With PBE+D3, we obtain for fluorite CdF₂ (+2.4% biaxial strain in the (111) plane) a volume of 13.9 Å³/atom. In the lab, unstrained CdF2 (Fm-3m) shows a volume of 13.03 Å³/atom (diffraction).

With PBE+SOC, we obtain for RbAu (Pm3̄m, no. 221) a mean electron mass of 0.26 m_e.

With rev-vdW-DF2, we obtain for ScGe₂SbSe₅ (P3m1, no. 156) a volume of 24.1 Å³/atom.

With PBE, we obtain for CsCl-type CoAl (+2% biaxial strain in the (001) plane, other dimensions held) a density of states within about 0.2 eV of the Fermi level of 0.477 states/eV per atom, a mean Fermi velocity of 2.694 10⁵ m/s, an energy relative to the unstrained cell of 11.32 meV/atom and a mean in-plane stress, positive in tension of 7.535 GPa.

Calculations on a 2D sheet of WRe₂S₃Se₃ (+2% biaxial strain in its plane) with PBEsol (remark: doubtful) yield an ionization energy of 4.60 eV.

With SevenNet-0 (machine-learned potential), we obtain for BiFeS3 (R3m) (at 4 GPa) (remark: doubtful: it relaxed to a cell whose proportions differ from the given one's by over 8%) a volume of 18.2 Å³/atom.

With LDA, we obtain for CuPt-type InGaP₂ (+3% biaxial strain in the (0001) plane) a volume of 23.3 Å³/atom.

With PBE, we obtain for LiAg₂ (P6̄2m, no. 189) (-1.2% uniaxial strain along [1-100]) a volume of 16.6 Å³/atom.

Calculations on CoNi₃Ge₂Si₂ (Pm, no. 6) (+6.75% shear strain between [001] and [010]) with PBEsol yield a density of states within about 0.2 eV of the Fermi level of 0.303 states/eV per atom, an energy relative to the unstrained cell of 18.90 meV/atom and a shear stress of 7.143 GPa.

Calculations on LaEuO₃ (P3m1, no. 156) with PBEsol yield a volume of 15.0 Å³/atom.

Calculations on WSSe (P6̄m2, no. 187) with GW (G0W0 from LDA) (remark: doubtful) yield a theoretical smallest direct gap of 1.525 eV. In experiments on WSSe (alloy, P63/mmc), the optical gap is 1.77 eV (1 layer, micro-photoluminescence peak).

With PET-OMAD-S (machine-learned potential), we obtain for Sr₃AlAs₃ (Cmce, no. 64) (-1.5% uniaxial strain along [100]) an energy relative to the unstrained cell of 1.416 meV/atom and a uniaxial stress, positive in tension of -1.097 GPa.

With PBE, we obtain for ZnSnO₃ (R3c, no. 161) a volume of 11.8 Å³/atom.

With PBEsol, we obtain for Ta₂W₃Ge₅Si₅ (Cm, no. 8) (-2.4% uniaxial strain along [010]) a density of states within about 0.4 eV of the Fermi level of 0.257 states/eV per atom, an energy relative to the unstrained cell of 11.54 meV/atom and a uniaxial stress, positive in tension of -10.77 GPa.

With PBE+D3(BJ), we obtain for TaPF (P3m1, no. 156) (remark: doubtful) a lattice constant c of 5.399 Å.

With SevenNet-l3i5 (machine-learned potential), we obtain for InAlO₃ (R32, no. 155) (remark: without LO-TO splitting) a top optical phonon of 672 cm-1.

With PBEsol, we obtain for ZrTiO₄ (Pmn2₁, no. 31) (+3% uniaxial strain along [100], other dimensions held) a theoretical band gap of 3.07 eV. Measurements on unstrained ZrTiO4 (alloy, Pbcn) find a band gap of 3.65 eV (diffuse reflectance at room temperature).

Calculations on TaVN₂ (P6̄, no. 174) with PBEsol yield a lattice constant a of 5.035 Å, a lattice constant c of 5.628 Å, a density of 10.48 g/cm³, a mean distance to the nearest neighbour of 1.973 Å, a shortest distance from V to its first shell of neighbours of 1.902 Å and a longest distance from V to its first shell of neighbours of 2.086 Å.

Calculations on LiInO₂ (R3̄m, no. 166) (-1.5% uniaxial strain along [0001]) with PBEsol yield a volume of 10.8 Å³/atom.

Calculations on Nb₂CoAlS₂ (Pm, no. 6) with SCAN (remark: doubtful: it includes the strain energy of another functional's geometry) yield an energy of formation of -0.69 eV/atom.

With r2SCAN, we obtain for a sheet of PbO an ionization energy of 4.97 eV.

With PBE, we obtain for Cd2Br3I (P-6m2) a volume of 37.9 Å³/atom.

Calculations on MnCoB₄ (Pmm2, no. 25) (+1.2% biaxial strain in the (001) plane) with CHGNet 0.3.0 (machine-learned potential) yield a volume of 7.9 Å³/atom.

With SevenNet-0 (machine-learned potential), we obtain for MgCuAl4O8 (F-43m) a lowest optical phonon at the zone centre (negative if imaginary) of 145.3 cm⁻¹.